| Compound | Symmetry | System | Method | Remark | Result | measured |
|---|---|---|---|---|---|---|
| Fe2PtAu3Ir2 | Pmmm, orthorhombic | (010)-plane biaxial strain: +1.6% | DFT-PBEsol | - | lattice constant a 3.993 Å; lattice constant b 3.849 Å; lattice constant c 7.799 Å; density 17.76 g/cm³; mean distance to the nearest neighbour 2.722 Å; shortest distance from Au to its first shell of neighbours 2.724 Å | - |
| Al8C2S7O | Cm | +0.75% biaxial strain in the (010) plane | hybrid DFT (HSE06) | - | lattice constant a 10.05 Å; lattice constant b 6.646 Å; lattice constant c 10.16 Å; density 2.359 g/cm³; mean distance to the nearest neighbour 2.060 Å; shortest distance from S to its first shell of neighbours 2.227 Å | - |
| L10 NiFe | P4/mmm, tetragonal | - | DFT-PBEsol | - | lattice constant a 2.467 Å; lattice constant c 3.534 Å; density 8.842 g/cm³; mean distance to the nearest neighbour 2.467 Å; shortest distance from Ni to its first shell of neighbours 2.467 Å; longest distance from Ni to its first shell of neighbours 2.483 Å | a = 2.533, c = 3.582 Å (tetrataenite, X-ray diffraction); NiFe (tetrataenite, P4/mmm): density 8.28 g/cm³ |
| Bi3TeS2 | P-3m1, trigonal | - | r2SCAN+D3(BJ) | - | lattice constant a 4.192 Å; lattice constant c 23.64 Å; density 7.555 g/cm³; mean distance to the nearest neighbour 2.913 Å | - |
| TiSTe | P3m1, trigonal | - | r2SCAN+rVV10 | - | lattice constant a 3.592 Å; lattice constant c 19.06 Å; density 4.853 g/cm³; mean distance to the nearest neighbour 2.534 Å | - |
| AgCoRhF6 | P312, trigonal | - | DFT (r2SCAN) | - | lattice constant a 5.350 Å; lattice constant c 5.075 Å; density 5.065 g/cm³; mean distance to the nearest neighbour 2.049 Å | - |
| AgInSeTe | R3m, rhombohedral | - | DFT (r2SCAN) | - | lattice constant a 4.483 Å; lattice constant c 21.58 Å; density 5.693 g/cm³; mean distance to the nearest neighbour 2.717 Å; shortest distance from Te to its first shell of neighbours 2.691 Å; longest distance from Te to its first shell of neighbours 2.741 Å | - |
| CaPt2Au4 | I4/mmm, tetragonal | -2.4% axial strain in the [110] direction | DFT (r2SCAN) | - | lattice constant a 6.835 Å; lattice constant c 5.515 Å; density 15.71 g/cm³; mean distance to the nearest neighbour 2.778 Å; shortest distance from Pt to its first shell of neighbours 2.757 Å; longest distance from Pt to its first shell of neighbours 2.853 Å | - |
| Cu3AuS2 | R32, rhombohedral | +3% axial strain in the [0001] direction | DFT (r2SCAN) | - | lattice constant a 6.890 Å; lattice constant c 8.408 Å; density 6.509 g/cm³; mean distance to the nearest neighbour 2.184 Å; shortest distance from S to its first shell of neighbours 2.158 Å; longest distance from S to its first shell of neighbours 2.315 Å | - |
| C22H12N2O2S | P-1 | at 4 GPa | rVV10 | - | lattice constant a 6.567 Å; lattice constant b 10.09 Å; lattice constant c 10.27 Å; density 1.851 g/cm³; mean distance to the nearest neighbour 1.204 Å; shortest distance from O to its first shell of neighbours 1.455 Å | C22H12N2O2S (P-1): a = 7.175, b = 10.612, c = 10.682 Å (173.1 K, X-ray diffraction, on the paper's own axes) |
| HfSnO4 | P-4m2, tetragonal | pressurized to 3 GPa | DFT (r2SCAN) | - | lattice constant a 3.547 Å; lattice constant c 5.279 Å; density 9.033 g/cm³; mean distance to the nearest neighbour 2.028 Å; shortest distance from Sn to its first shell of neighbours 2.034 Å; longest distance from Sn to its first shell of neighbours 2.034 Å | - |
| Mg2CdZnTe4 | I-42m, tetragonal | - | hybrid DFT (HSE06) | - | lattice constant a 6.411 Å; lattice constant c 25.58 Å; density 4.655 g/cm³; mean distance to the nearest neighbour 2.727 Å; shortest distance from Te to its first shell of neighbours 2.676 Å; longest distance from Te to its first shell of neighbours 2.832 Å | - |
| Ta5W2 | C2/m, monoclinic | (001)-plane biaxial strain: -1% | DFT (r2SCAN) | - | lattice constant a 10.22 Å; lattice constant b 3.224 Å; lattice constant c 7.376 Å; density 17.58 g/cm³; mean distance to the nearest neighbour 2.748 Å; shortest distance from W to its first shell of neighbours 2.725 Å | - |
| SnPt3S8 | C2/m, monoclinic | (100)-plane biaxial strain: -1.2% | r2SCAN+rVV10 | - | lattice constant a 22.87 Å; lattice constant b 3.535 Å; lattice constant c 6.114 Å; density 6.690 g/cm³; mean distance to the nearest neighbour 2.399 Å; shortest distance from Pt to its first shell of neighbours 2.382 Å | - |
| Ti3Co2Cu | P4/mmm, tetragonal | - | DFT (r2SCAN) | - | lattice constant a 2.969 Å; lattice constant c 9.048 Å; density 6.766 g/cm³; mean distance to the nearest neighbour 2.571 Å; shortest distance from Co to its first shell of neighbours 2.553 Å; longest distance from Co to its first shell of neighbours 2.564 Å | - |
| C6H14N2Te10 | P-1 | -1.6% uniaxial strain along [100] | rVV10 | - | lattice constant a 5.911 Å; lattice constant b 9.290 Å; lattice constant c 11.37 Å; density 4.058 g/cm³; mean distance to the nearest neighbour 1.527 Å; shortest distance from H to its first shell of neighbours 1.101 Å | - |
| PuGa2 | P6/mmm, hexagonal | - | DFT-PBEsol | - | lattice constant a 4.512 Å; lattice constant c 3.259 Å; density 11.09 g/cm³; mean distance to the nearest neighbour 2.761 Å; shortest distance from Ga to its first shell of neighbours 2.605 Å; longest distance from Ga to its first shell of neighbours 2.605 Å | a = 4.248, c = 4.12 Å, density 9.77 g/cm³ (AlB2 type, X-ray) |
| ZrTaS2Te2 | P3m1 | -1.2% uniaxial strain along [1-100] | r2SCAN+D3(BJ) | - | lattice constant a 3.632 Å; lattice constant c 12.80 Å; density 6.666 g/cm³; mean distance to the nearest neighbour 2.620 Å; shortest distance from S to its first shell of neighbours 2.491 Å; longest distance from S to its first shell of neighbours 2.530 Å | - |
| CaCu4SbAs | Cmmm, orthorhombic | pressurized to 6 GPa | DFT (r2SCAN) | - | lattice constant a 10.42 Å; lattice constant b 10.72 Å; lattice constant c 3.983 Å; density 7.333 g/cm³; mean distance to the nearest neighbour 2.534 Å; shortest distance from Cu to its first shell of neighbours 2.409 Å | - |
| In3As2Sb | P31m, trigonal | - | DFT (r2SCAN) | - | lattice constant a 7.646 Å; lattice constant c 7.266 Å; density 5.562 g/cm³; mean distance to the nearest neighbour 2.674 Å | - |
| ZrMoSn2S8 | C2/m, monoclinic | -2.4% axial strain in the [100] direction | DFT (r2SCAN) | - | lattice constant a 12.32 Å; lattice constant b 7.495 Å; lattice constant c 7.126 Å; density 4.097 g/cm³; mean distance to the nearest neighbour 2.484 Å; shortest distance from Mo to its first shell of neighbours 2.412 Å | - |
| Yb3InC | Pm-3m, cubic | -1.5% axial strain in the [111] direction | DFT (r2SCAN) | doubtful: two programs disagree under PBEsol | lattice constant a 4.967 Å; mean distance to the nearest neighbour 2.685 Å; shortest distance from Yb to its first shell of neighbours 2.484 Å; longest distance from Yb to its first shell of neighbours 2.484 Å | - |
| SnC2N2Se2 | P-1, triclinic | pressurized to 2 GPa | r2SCAN+rVV10 | - | lattice constant a 4.726 Å; lattice constant b 5.757 Å; lattice constant c 10.09 Å; density 4.080 g/cm³; mean distance to the nearest neighbour 1.493 Å; shortest distance from Sn to its first shell of neighbours 2.206 Å | - |
| CsLuTe2 | P6_3/mmc, hexagonal | - | hybrid DFT (HSE06) | - | lattice constant a 4.474 Å; lattice constant c 17.72 Å; density 6.085 g/cm³; mean distance to the nearest neighbour 3.250 Å | - |
| AgNi8In3 | R3m, rhombohedral | pressurized to 2.5 GPa | DFT (r2SCAN) | - | lattice constant a 4.812 Å; lattice constant c 23.57 Å; density 9.716 g/cm³; mean distance to the nearest neighbour 2.522 Å; shortest distance from Ag to its first shell of neighbours 2.794 Å; longest distance from Ag to its first shell of neighbours 2.901 Å | - |
| SnSeO | P3_1, trigonal | (0001)-plane biaxial strain: +0.5% | DFT (r2SCAN) | - | lattice constant a 6.201 Å; lattice constant c 6.897 Å; density 4.636 g/cm³; mean distance to the nearest neighbour 2.147 Å; shortest distance from Sn to its first shell of neighbours 1.960 Å; longest distance from Sn to its first shell of neighbours 1.977 Å | - |
| Mg2PtSn | Cmc2_1, orthorhombic | - | DFT (r2SCAN) | - | lattice constant a 4.231 Å; lattice constant b 9.323 Å; lattice constant c 8.095 Å; density 7.540 g/cm³; mean distance to the nearest neighbour 2.715 Å | - |
| SnPd2Te3Se3 | P3m1, trigonal | - | rev-vdW-DF2 | - | lattice constant a 4.000 Å; lattice constant c 15.58 Å; density 7.316 g/cm³; mean distance to the nearest neighbour 2.719 Å | - |
| HfV8Mo2W | P3m1, trigonal | pressurized to 10 GPa | DFT (r2SCAN) | - | lattice constant a 4.941 Å; lattice constant c 7.946 Å; density 9.507 g/cm³; mean distance to the nearest neighbour 2.569 Å; shortest distance from V to its first shell of neighbours 2.419 Å; longest distance from V to its first shell of neighbours 2.907 Å | - |
| C6H8N2O3 | C2/c | at 6 GPa | r2SCAN+D3(BJ) | - | lattice constant a 17.74 Å; lattice constant b 3.229 Å; lattice constant c 19.32 Å; density 1.904 g/cm³; mean distance to the nearest neighbour 1.097 Å; shortest distance from N to its first shell of neighbours 1.028 Å | C6H8N2O3 (C2/c): a = 18.747, b = 3.813, c = 20.481 Å (single crystal, 298 K, single-crystal X-ray diffraction, on the paper's own axes) |
| Hf4NbS8Te2 | P3m1, trigonal | - | r2SCAN+rVV10 | - | lattice constant a 3.637 Å; lattice constant c 30.55 Å; density 6.258 g/cm³; mean distance to the nearest neighbour 2.572 Å; shortest distance from Te to its first shell of neighbours 2.826 Å; longest distance from Te to its first shell of neighbours 2.865 Å | - |
| Ta5Nb4 | Fmmm | - | DFT (r2SCAN) | - | lattice constant a 4.669 Å; lattice constant b 9.919 Å; lattice constant c 14.02 Å; density 13.05 g/cm³; mean distance to the nearest neighbour 2.844 Å; shortest distance from Ta to its first shell of neighbours 2.844 Å | - |